compound, symmetry, system, functional, result, lab value
Cu6BaP2, P4/mmm, -, DFT (r2SCAN), mean atomic volume 16.0 Å3/atom, -
NbVB4, P6/mmm, -, DFT (r2SCAN), magnetization M 0.00 μ_B/atom, -
AlAuV4C2, P-6m2, -, DFT (r2SCAN), formation enthalpy -0.52 eV/atom, -
AgGaSe2O6, P-3m1, -, DFT (r2SCAN), magnetization M 0.00 μ_B/atom, -
LaPbO2Cl, P2_1/m, -, "r2SCAN, of the electrons alone, at long wavelengths", index of refraction 1.978; n_max − n_min 0.114, -
PtAg2Cl6, P-31m, -, r2SCAN+rVV10, V_zz(Cl) 27.65 10²¹ V/m²; chlorine quadrupole asymmetry parameter 0.35; ν_NQR(³⁵Cl) 27.85 MHz; ³⁵Cl nuclear quadrupole coupling constant 54.62 MHz, -
ScOBr, Pmmn, -, DFT (r2SCAN), formation enthalpy -3.06 eV/atom, -
PdNa2Br6, P-31m, -, r2SCAN+rVV10, ρ_calc 3.95 g/cm3; E_coh per atom 2.67 eV/atom, -
TaLaF8, P-4, -, DFT (r2SCAN), magnetization M 0.00 μ_B/atom, -
Ba2BeSi3, P-6m2, -, DFT (r2SCAN), mean atomic volume 24.7 Å3/atom, -
cubic BAs, F-43m, "gap: HSE06, wavelength: 589, thickness: 500", "an independent-particle absorption spectrum (r2SCAN, shifted to HSE06's gap)", computed optical absorption edge minus bandgap 2.28 eV; n at 589 nm 3.06; optical birefringence at 589 nm 0.000, "refractive index = 3.29 (at 657 nm, Fabry-Perot interference)"
hexagonal ReB2, -, -, DFT (PBEsol), λ⟨ω²⟩ 569 meV²; electron-phonon-coupling-weighted log-average phonon energy 34.9 meV, -
O4-CoLiO2, P6_3mc, no spin, r2SCAN+U, computed electronic band gap 1.94 eV, -
MoNbKO6, Cc, -, DFT (r2SCAN), formation enthalpy -2.49 eV/atom, -
Cd2TeSe, P-4m2, -, r2SCAN+rVV10, ρ_calc 5.70 g/cm3; E_compound − E_competing phases 15 meV/atom; E_coh per atom 2.57 eV/atom, -
Ga4ZnFeSc, P4/mmm, -, DFT (r2SCAN), mean atomic volume 16.1 Å3/atom, -